Computed values

PBE+D3(BJ) gives HfZrBr4Cl4 [P2] a shortest distance from Cl to its first shell of neighbours of 2.315 Å and a longest distance from Cl to its first shell of neighbours of 2.643 Å.
PBEsol predicts that rutile TiO2 [P42/mnm] has an elastic constant C33 of 497.1 GPa, an elastic constant C44 of 119.1 GPa and a Poisson's ratio (Hill average) of 0.291. Experimentally, it has a C33 of 483.95 GPa (rutile, single crystal, 298 K), a C44 of 123.9 GPa (rutile, single crystal) and a Poisson's ratio of 0.27 (rutile, isotropic average).
SevenNet-0+D3(BJ) (machine-learned potential) predicts that Mg3Sb2 [P-3m1] has a volume of 25.3 Å³/atom. Experiment gives it a volume of 26.18 Å³/atom (diffraction).
r2SCAN gives In4P3As [Cm] (+0.5% biaxial strain parallel to (001)) a longest distance from In to its first shell of neighbours of 2.636 Å and a strain normal to the (001) plane of -0.425 %.